Formula, Symmetry, measured, Theory, K0 [GPa]
PtPdGe2, Pmn21, -, PET-MAD-S 1.6 (machine-learned potential), 130
Cu2ClBr, Pmc21, -, GGA-PBEsol, 58
rhombohedral PbSnI6, "R3, no. 146", -, PBE+D3, 11
monoclinic Hf2Ti2CN, "Pm, no. 6", -, GGA-PBE, 186
orthorhombic K4SbP2, "Cmcm, no. 63", -, PET-MAD-S 1.6 (machine-learned potential), 20
Sb2SeTe2, Pm, "Sb2SeTe2 (R-3m): bulk modulus = 44 GPa (powder, high-pressure X-ray diffraction)", MACE-MPA-0+D3(BJ) (machine-learned potential), 33
cubic ordered Mg0.25Zn0.75Se, "P-43m, no. 215", -, GGA-PBE, 53
Cd2Zn2SeTe3, Pmm2, -, GGA-PBE, 41
trigonal LaYScTl9, "P3m1, no. 156", -, MACE-MPA-0 (machine-learned potential), 45
rhombohedral Cd2Hg5Te7, "R3m, no. 160", -, PET-OMat-S (machine-learned potential), 34
rhombohedral ordered Mg1.5Zn0.5Sn0.5Si0.5O4, "R3m, no. 160", -, GGA-PBEsol, 161
cubic ordered LiMgAs0.75P0.25, "P-43m, no. 215", -, GGA-PBEsol, 51